AsCu3O2Se2 (C2); MACE-MPA-0 (machine-learned potential); energy of formation -0.46 eV per atom
FMgNSr (R3m); HSE06; density 3.195 g/cm³; mean distance to the nearest neighbour 2.277 Å; lattice constant a 3.546 Å; mean distance from the Mg site to its 3 nearest neighbours 2.149 Å
D022 VNi3 (I4/mmm), +1.5% biaxial strain in the (001) plane, other dimensions held; MEAM (force field); lowest optical phonon at the zone centre (negative if imaginary) 150.3 cm⁻¹
AsCdGeSb (Cc); PBEsol (remark: without LO-TO splitting); top optical phonon 250 cm⁻¹
intermetallic BaAgGaSn2 (I4mm); r2SCAN+SOC; density of states within about 0.2 eV of the Fermi level 0.325 states/eV per atom
intermetallic Mn2NiPt9 (P-3m1), biaxially strained by +1.6% in the (0001) plane; HSE06; density of states within about 0.4 eV of the Fermi level 0.585 states/eV per atom; spin polarisation near the Fermi level -7.83 %; largest spin moment on one atom 4.389 μB
Ge5Si (P-3m1); HSE06; computed band gap 0.59 eV
MgPb2SSe2 (P3m1); PET-OMat-S (machine-learned potential); lowest optical phonon at the zone centre (negative if imaginary) 43.91 cm⁻¹
tellurium disulfide (R-3m), uniaxially strained by +3.6% along [11-20], zero transverse strain; HSEsol; computed band gap 0.40 eV
AuClO2Sr2 (R-3m); PBEsol; shear modulus (Hill average) 18.03 GPa; Young's modulus (Hill average) 48.72 GPa; elastic constant C11 85.95 GPa; elastic constant C12 47.55 GPa; elastic constant C13 35.28 GPa
Br2O2Sr2Zn (C2/m), biaxially strained by -1% in the (100) plane; LDA; computed smallest direct gap 3.877 eV
intermetallic ScHfRuCu (F-43m); MACE-MPA-0 (machine-learned potential); longitudinal speed of sound in a polycrystal 4.575 km/s; transverse speed of sound in a polycrystal 2.285 km/s; elastic Debye temperature 297.1 K
lanthanum gold oxide (LaAuO2) (R-3m); MACE-MPA-0 (machine-learned potential) (remark: without LO-TO splitting); top optical phonon 590 cm⁻¹
intermetallic TiHg2Cu3 (P-3m1); HSE06; computed band gap 0.00 eV
AgCdGeNaSe4 (I-4), uniaxial strain ∥ [100]: +1%; r²SCAN; volume 27.5 Å³ per atom
Sn5C4Ge (Cm); LDA; volume 17.1 Å³ per atom
Ti2Ta2Ru (I4/mmm), on the lattice of Ti2Mo2Ru; PET-OMat-S (machine-learned potential); lowest optical phonon at the zone centre (negative if imaginary) 103.7 cm⁻¹
wurtzite CdSe (P63mc); PBEsol; volume 28.1 Å³ per atom [observed: volume 28.05 Å³/atom (diffraction)]
rubidium silver copper telluride (Rb2AgCuTe2) (P-6m2), at the lattice parameters of K2AgCuTe2; PBE0; computed band gap 2.18 eV
indium gallium aluminum phosphide (In3GaAlP5) (R3m); PBEsol; volume 23.3 Å³ per atom
Al2Ga3P2Sb3 (R3m); mTASK; computed band gap 1.36 eV
hafnium tantalum tungsten carbide (Hf2TaWC4) (Cmmm); TPSS; computed band gap 0.00 eV
intermetallic SrMgZn2 (Amm2); PBEsol; density of states within about 0.2 eV of the Fermi level 0.538 states/eV per atom; mean Fermi velocity 5.618 10⁵ m/s; shear modulus (Hill average) 14.22 GPa; Young's modulus (Hill average) 37.24 GPa; Drude plasma energy (mean over directions) 4.927 eV; resistivity times mean free path, ρλ (mean over directions) 14.31 10⁻¹⁶ Ω m²
lanthanum osmium silicide (LaOsSi3) (I4mm), biaxially strained by -1% in the (001) plane; HSE06; density of states within about 0.2 eV of the Fermi level 0.300 states/eV per atom; energy relative to the unstrained cell 2.625 meV/atom; mean in-plane stress, positive in tension -2.419 GPa
C2Si2Ti3V (P3m1); r²SCAN (remark: doubtful); electron-phonon coupling constant λ 0.553
zirconium tantalum nitride (ZrTa2N) (P4/nmm); PBEsol; resistivity at 300 K 27.4 μΩ cm
AsCdGaSe (R3m); LDA (remark: without LO-TO splitting); top optical phonon 254 cm⁻¹
sodium indium yttrium iodide (Na2InYI6) (R3), at the lattice parameters of Na2InBiI6; HSE06; computed band gap 3.45 eV
CSbTa6 (R-3); MACE-MPA-0 (machine-learned potential); elastic constant C11 232.2 GPa; elastic constant C12 159.1 GPa; elastic constant C13 152.1 GPa; elastic constant C33 270.6 GPa; elastic constant C44 15.42 GPa
Cl2H5N (Imm2); rVV10; bulk modulus 17 GPa
LiScNiSi (F-43m); PBEsol; energy of formation -0.69 eV per atom
Pt2Se4Te2Ti (P-3m1), uniaxial strain ∥ [11-20]: +1%; HSE06+D3(BJ); computed band gap 0.00 eV